Calculated properties

HSE06 predicts that ZnGePAs [Cc] has a calculated band gap of 1.61 eV.
SevenNet-0 (machine-learned potential) gives Cu2GaBO4 [I-4] a volume of 10.1 Å³/atom.
AM05 predicts that AuSn [Cmcm] (remark: doubtful: it includes the strain energy of another functional's geometry) has an enthalpy of formation of -0.15 eV atom⁻¹. In experiments on AuSn (P63/mmc), the formation enthalpy is -30.8 kJ/mol (solution calorimetry).
PBEsol+DMFT gives Hf2PdN [R-3m] a largest long-lived d-shell local moment in the paramagnetic state of 0.022 μ_B, a maximum equal-time d-shell moment of 0.798 μ_B and a mass enhancement m*/m of 1.008.
r2SCAN+SOC predicts that BaSrFe2O6 [Fm-3m] has a magnetic moment per atom of 0.80 μ_B/atom.
r2SCAN gives CdMgSTe [Pmm2] (remark: without LO-TO splitting) a top zone-centre optical mode of 316 cm⁻¹.
rev-vdW-DF2 gives CsCuCl2 [P4/nmm] a volume of 27.5 Å³/atom.
HSE12s gives Pt10SiGe [P-1] (remark: doubtful: the cells may differ in a second way, such as a distortion that only some of them made, so their differences needn't come from the stated change) a volume of 15.2 Å³/atom.
rSCAN predicts that Hf3Sn [Pm-3m] has an average band velocity magnitude at E_F of 3.292 10⁵ m/s.
PET-OMat-S (machine-learned potential) predicts that Cd4Zn2Se5Te [P3m1] (P = 0.5 GPa) has a min. optical phonon freq. at Γ (imag. as negative) of 21.83 cm⁻¹.
GW (G0W0@PBEsol) gives Rb2YScSe4 [P2/m] (+2.4% [001] uniaxial strain) a calculated band gap of 2.97 eV.
r2SCAN gives Y2LaCu [P4mm] an enthalpy of formation of -0.05 eV atom⁻¹.
PBEsol gives HfPtSi [F-43m] (P = 7.5 GPa) a min. optical phonon freq. at Γ (imag. as negative) of 198.6 cm⁻¹, a mean phonon thermal conductivity κ_ph at a temperature of 300 K of 37.65 W/mK and an orientation-averaged phonon thermal conductivity at room temperature for isotopically pure material of 38.92 W/mK.
rSCAN gives NbAgCu4 [F-43m] a calculated band gap of 0.00 eV.
PBEsol0 gives germanium disulfide (GeS2) [P41212] a calculated band gap of 3.55 eV. In experiments on GeS2 (amorphous, glass), the optical gap is 3.2 eV (approximate).
EAM (force field) predicts that Fe2Co3Ni [P4mm] has a min. optical phonon freq. at Γ (imag. as negative) of 104.5 cm⁻¹.
SG4 predicts that YScInN3 [P3m1] ((10-10) in-plane biaxial strain of -0.75%) has a strain energy of 1.802 meV atom⁻¹ and an average in-plane stress (tensile positive) of -2.957 GPa.
r2SCAN+rVV10 predicts that TiMn2O6 [P-31m] (remark: not the ground state) has a volume of 9.4 Å³/atom.
PBEsol predicts that CsClF6 [R-3m] (-2% [11-20] uniaxial strain) (remark: without LO-TO splitting) has a top zone-centre optical mode of 606 cm⁻¹.
rVV10 predicts that xenon (Xe) [P63/mmc] (P = 3 GPa) (remark: without LO-TO splitting) has a top zone-centre optical mode of 95 cm⁻¹.
r2SCAN predicts that HfTa2NbC4 [P4/mmm] has a ρ of 12.35 g/cc, a mean nearest-neighbour distance of 2.230 Å, a cell parameter a of 3.190 Å, a c-axis length of 9.002 Å and a mean bond length between the Hf site and its 6 nearest neighbours of 2.259 Å.
HSE06 gives YIn4As5 [I-4m2] an enthalpy of formation of -0.51 eV atom⁻¹.
G0W0+BSE predicts that iodyl fluoride (IO2F) [Cc] ((010) in-plane biaxial strain of +3%) has an E_B of the lowest-lying direct exciton of 0.891 eV, an energy of the lowest optically active exciton of 3.326 eV and a refractive index n at 589 nm with electron-hole interaction of 2.201.
GFN1-xTB (tight binding) gives In2Al3P5 [I-4m2] a min. optical phonon freq. at Γ (imag. as negative) of 51.73 cm⁻¹.